Ba$_{2}$Sb (Pnma) by GGA-PBE -> ΔH$_{f}$ -0.8 eV atom⁻¹
Hf2ZrTiSi4 (Pm), +4.5% biaxial strain in the (001) plane by r²SCAN -> a-axis lattice constant 5.433 Å, length of lattice vector b 3.908 Å, c 6.592 Å, crystal density 7.217 g/cm3, mean nearest-neighbour distance 2.618 Å, shortest Ti–neighbor distance in the first coordination shell 2.656 Å
tungsten disulfide (P6$_{3}$/mmc), -1% biaxial strain parallel to (0001) by PBE0@PBE -> calculated band-gap energy 2.0 eV [measured: unstrained WS2 (P63/mmc): band gap 1.35 eV (indirect)]
V$_{2}$Nb$_{2}$CN$_{3}$ (Cm), -2% uniaxial strain parallel to [001] by GGA-PBE -> longest Nb bond length in the first coordination shell 2.243 Å, ⟨ε$_{⊥}$⟩ 0.594 %
wurtzite copper(I) chloride, ε = +1.6% along [1$\bar{1}$00], all other strain components zero by revPBE (remark: without LO-TO splitting) -> ω$_{max}$(Γ) 216 cm^-1 [measured: unstrained CuCl (F-43m): highest zone-centre phonon 166 cm⁻¹ (4.2 K, inelastic neutron scattering)]
CuPt-ordered GaP$_{0.5}$As$_{0.5}$, (0001) in-plane biaxial strain of +2%, no out-of-plane cell relaxation by GGA-PBEsol -> calculated direct band gap 0.675 eV [measured: GaP0.5As0.5 (alloy, F-43m): smallest direct gap 2.04 eV (polycrystal, 1e+17 carriers per cm³, 300 K, electroreflectance)]
ordered Al$_{0.5}$Ga$_{0.5}$N (P4/mmm), +1% uniaxial strain parallel to [110] by GGA-PBEsol -> strain energy 0.742 meV/atom, uniaxial stress (+ tensile, − compressive) 2.741 GPa
PbTi2SiO8 (P3m1), at 3 GPa by GGA-PBEsol (remark: doubtful) -> orientationally averaged effective hole mass (harmonic average) 2.547 m₀
Mo$_{3}$NbS$_{4}$Se$_{4}$ (P3m1), +3% biaxial strain parallel to (0001) by PBE+D3(BJ) -> a-axis lattice constant 3.339 Å, c 24.44 Å, crystal density 5.804 g/cm3, mean nearest-neighbour distance 2.492 Å, shortest Nb–neighbor distance in the first coordination shell 2.575 Å, longest Nb bond length in the first coordination shell 2.579 Å
ordered Zr$_{0.125}$Hf$_{0.875}$Si (Pmmm) by r²SCAN -> density of states N(E) averaged over approximately E$_{F}$ ± 0.4 eV 0.462 states/eV per atom
In4Te2SeS, sheet, +0.75% uniaxial strain along a shortest lattice vector by HSE06@PBE (remark: doubtful) -> valence band maximum below the vacuum level 5.7 eV
SiNbCN (P4/mmm) by GGA-PBE -> crystal density 5.785 g/cm3, mean nearest-neighbour distance 2.180 Å, a-axis lattice constant 3.111 Å, c 4.360 Å, average Si-site bond length (6 nearest neighbors) 2.193 Å
Sb (Pm-3m) by GGA-PBEsol (remark: doubtful) -> density of states N(E) averaged over approximately E$_{F}$ ± 0.4 eV 0.499 states/eV per atom
HfFe$_{2}$PbO$_{6}$ (R32) by WC -> magnetic moment per atom 0.6 Bohr magnetons per atom
K4Cl3Br (R-3m), +2% biaxial strain in the (0001) plane by PBE+D3 -> orientationally averaged effective hole mass (harmonic average) 2.541 m₀, strain energy 1.951 meV/atom, mean in-plane normal stress in the tension-positive convention 0.454 GPa
AlScLa$_{2}$O$_{6}$ (I4/m) by r²SCAN -> electron effective mass m* 0.67 m₀
MgCdSSe (Pmm2) by PET-OMat-S (machine-learned potential) -> ΔH$_{f}$ -1.0 eV atom⁻¹
PbBaP (P$\bar{6}$m2) by AM05 -> ΔH$_{f}$ -0.5 eV atom⁻¹
BiTeCl (P63mc) by GW (G0W0 from LDA) -> calculated direct band gap 1.768 eV [measured: band gap 0.77 eV (an absorption edge that doping may raise slightly, at 5 K, by infrared transmission, on thin flakes)]
CrWTaC (P$\bar{3}$m1), +2.4% uniaxial strain parallel to [0001] by r²SCAN -> density of states N(E) averaged over approximately E$_{F}$ ± 0.2 eV 0.769 states/eV per atom
zinc-blende cadmium sulfide, +0.75% biaxial strain parallel to (111) by PBEsol0 -> calculated direct band gap 2.623 eV [measured: unstrained CdS (sphalerite, F-43m): band gap 2.42 eV (298 K)]
ordered Hf$_{0.5}$Zr$_{0.5}$SnSe$_{4}$, free-standing 2D crystal by LDA (VWN) -> density of states N(E) averaged over approximately E$_{F}$ ± 0.2 eV 0.199 states/eV per atom
ZrMoS$_{4}$ (P$\bar{6}$m2) by PBE+D3(BJ) -> calculated band-gap energy 0.0 eV
VTiHfN$_{3}$ (C2/c) by GGA-PBE (remark: doubtful) -> maximum local spin moment 0.655 μB